- BiZrO4 (P-1, triclinic): r2SCAN cell volume per atom 13.3 Å^3/atom
- rubidium aluminate (Pbca, orthorhombic): r2SCAN cell volume per atom 15.4 Å^3/atom; vs experimental value: RbAlO2 (Fd-3m): volume 15.47 Å³/atom (diffraction)
- Gd2Fe3Ni7 (P2/m): r2SCAN cell volume per atom 14.0 Å^3/atom
- Zn4In2As3I5 (Cmm2, orthorhombic): r²SCAN+rVV10 cell volume per atom 31.1 Å^3/atom
- Bi3Rh3O11 (P-3m1, trigonal): r2SCAN cell volume per atom 12.2 Å^3/atom
- Hf3CuSi3As3 (P4/nmm, tetragonal): r2SCAN cell volume per atom 16.9 Å^3/atom
- BiNi2ScO6 (R3, rhombohedral): r²SCAN+U cell volume per atom 11.4 Å^3/atom
- CdInSeI (R3m, rhombohedral): r²SCAN+rVV10 cell volume per atom 33.8 Å^3/atom
- BiAl2Te4 (P4/nnc, tetragonal): r2SCAN cell volume per atom 34.8 Å^3/atom
- BaMo2O4 (Pnma): r²SCAN+U cell volume per atom 13.5 Å^3/atom
- SrSnS3 (Pnma, orthorhombic): HSE06+D3 cell volume per atom 21.6 Å^3/atom
- divanadium pentasulfide (P1, triclinic): r2SCAN cell volume per atom 21.2 Å^3/atom
- Sr8LaY7Te4S12 (R3m, rhombohedral): PBEsol cell volume per atom 25.1 Å^3/atom
- KNaGdScS4 (P2/m, monoclinic): r2SCAN cell volume per atom 23.1 Å^3/atom
- BeGa2SnO6 (Pnma, orthorhombic): HSE06 cell volume per atom 9.9 Å^3/atom
- CsRbCl (R3m): vdW-DF3-opt2 cell volume per atom 55.3 Å^3/atom